Simulation summary

- monoclinic C<sub>2</sub>N<sub>4</sub>O<sub>4</sub>S<sub>3</sub> in #15, pressurized to 1.5 GPa: MACE-MPA-0+D3(BJ) (machine-learned potential) volume per atom 14.5 Å^3/atom; vs experimental value: C2N4O4S3 (C2/c) at ambient pressure: volume = 15.61 Å³/atom (293 K, diffraction)
- trigonal InGa<sub>7</sub>Te<sub>3</sub>Se<sub>5</sub> in #156, (0001) biaxial strain, ε = +1.5%: rev-vdW-DF2 volume per atom 28.1 Å^3/atom